Simulation summary

GFN1-xTB (tight binding) predicts that B₂NP (P3m1, No. 156) (under 4.5 GPa) has an average volume per atom of 8.8 Å3/atom.
PET-OMAD-S (machine-learned potential) predicts that ordered Ba₀.₅Sr₀.₅Al₄ (Cmmm, No. 65) has an average volume per atom of 22.3 Å3/atom.
In the lab, RuHf (Pm-3m) shows a volume of 16.90 Å³/atom (diffraction). DFT-PBE predicts that B2 RuHf has an average volume per atom of 17.1 Å3/atom.
Experimentally, unstrained Be (P63/mmc) has a volume of 8.11 Å³/atom (diffraction). DFT-PBEsol gives Be (P6₃/mmc, No. 194) ((101̄0) biaxial strain, ε = +0.75%) an average volume per atom of 7.9 Å3/atom.
In the lab, AuIn2 (Fm-3m) shows a volume of 22.91 Å³/atom (diffraction). DFT-PBE gives fluorite-type AuIn₂ an average volume per atom of 25.0 Å3/atom.
In the lab, Na (Im-3m) at ambient pressure shows a volume of 37.98 Å³/atom (78 K, diffraction). PW91 gives Na (Im-3m) (at 2 GPa) an average volume per atom of 30.4 Å3/atom.
DFT-r2SCAN predicts that Hf₂Ir (I4/mcm, No. 140) has an average volume per atom of 19.8 Å3/atom.
When Li (P63/mmc) is measured, the volume is 21.34 Å³/atom (78 K, diffraction). DFT-r2SCAN predicts that hcp Li (P6₃/mmc, No. 194) has an average volume per atom of 21.0 Å3/atom.
As measured, unstrained ScS (Fm-3m) has a volume of 17.23 Å³/atom (diffraction). PET-MAD-S 1.6 (machine-learned potential) gives NaCl-type ScS (+0.8% axial strain in the [001] direction) an average volume per atom of 17.8 Å3/atom.
PET-OMat-S (machine-learned potential) predicts that BeWO₄ (F4̄3m, No. 216) has an average volume per atom of 20.7 Å3/atom.
Experimentally, Y (P63/mmc) has a volume of 33.18 Å³/atom (diffraction). DFT-PBE predicts that hexagonal close-packed Y has an average volume per atom of 32.8 Å3/atom.
Experiment gives ScIn3 (Pm-3m) a volume of 22.18 Å³/atom (diffraction). DFT (LDA) predicts that AuCu3-type ScIn3 (Pm-3m) has an average volume per atom of 21.1 Å3/atom.
Measurements on unstrained Ta (Im-3m) find a volume of 18.06 Å³/atom (diffraction). optB88-vdW predicts that Ta (Im3̄m, No. 229) ((001) biaxial strain, ε = +1.5%) has an average volume per atom of 18.4 Å3/atom.
DFT-r2SCAN predicts that Rh₂CuAl (Pmm2, No. 25) has an average volume per atom of 13.2 Å3/atom.
SevenNet-l3i5 (machine-learned potential) predicts that TiTaCo₆ (P6̄m2, No. 187) has an average volume per atom of 11.9 Å3/atom.
Experimentally, LiZnN (F-43m) has a volume of 9.67 Å³/atom (diffraction). DFT (LDA) predicts that LiZnN (F4̄3m, No. 216) has an average volume per atom of 9.2 Å3/atom.
DFT-r2SCAN predicts that ZrWTi2Si4 (I-4m2) has an average volume per atom of 16.9 Å3/atom.
Experiment gives Rb (Im-3m) at ambient pressure a volume of 88.56 Å³/atom (90 K, diffraction). DFT-PBEsol gives Rb (Im3̄m, No. 229) (under 6 GPa) an average volume per atom of 45.0 Å3/atom.
DFT-PBEsol gives ScInN2 (P-4m2) (-1% biaxial strain in the (001) plane) an average volume per atom of 14.7 Å3/atom.
Experiment gives RuS2 (Pa-3) a volume of 14.72 Å³/atom (diffraction). DFT-PBEsol gives RuS₂ (P4₂/mnm, No. 136) an average volume per atom of 16.9 Å3/atom.
As measured, CaSi2 (P-3m1) has a volume of 22.25 Å³/atom (diffraction). DFT-PBE predicts that tetragonal CaSi₂ has an average volume per atom of 20.8 Å3/atom.
In experiments on MgSiO3 (Pbca), the volume is 10.41 Å³/atom (diffraction). DFT (LDA) gives MgSiO₃ (R3̄c, No. 167) an average volume per atom of 10.1 Å3/atom.
Experimentally, Na3Sb (P63/mmc) has a volume of 29.48 Å³/atom (diffraction). DFT-PBEsol gives hexagonal Na₃Sb an average volume per atom of 28.8 Å3/atom.
Measurements on LiCl (Fm-3m) find a volume of 17.00 Å³/atom (diffraction). DFT-r2SCAN gives rock-salt LiCl (Fm-3m) an average volume per atom of 16.7 Å3/atom.
Experiment gives AlAs (F-43m) at ambient pressure a volume of 22.67 Å³/atom (diffraction). PBE+rVV10L predicts that AlAs (under 4 GPa) has an average volume per atom of 22.2 Å3/atom.
DFT-PBEsol predicts that AuAlGa (F-43m) has an average volume per atom of 18.2 Å3/atom.
Experiment gives SnO2 (P42/mnm) a volume of 11.91 Å³/atom (diffraction). DFT-PBEsol gives rutile SnO2 (P42/mnm) an average volume per atom of 12.2 Å3/atom.
MACE-MPA-0 (machine-learned potential) gives zinc-blende BeSe (+2.4% axial strain in the [110] direction) an average volume per atom of 18.0 Å3/atom.
PET-OMAD-S (machine-learned potential) predicts that ordered CdTe₀.₅Se₀.₅ (Cm, No. 8) has an average volume per atom of 31.1 Å3/atom.
PET-MAD-S 1.6 (machine-learned potential) gives TeSe₃ (R3̄c, No. 167) an average volume per atom of 25.0 Å3/atom.
DFT-PBEsol predicts that ordered MoSb₀.₅P₀.₅ (P6̄m2, No. 187) has an average volume per atom of 16.5 Å3/atom.
MACE-MPA-0 (machine-learned potential) predicts that Sr2HgN2 (I4/mmm) has an average volume per atom of 20.9 Å3/atom.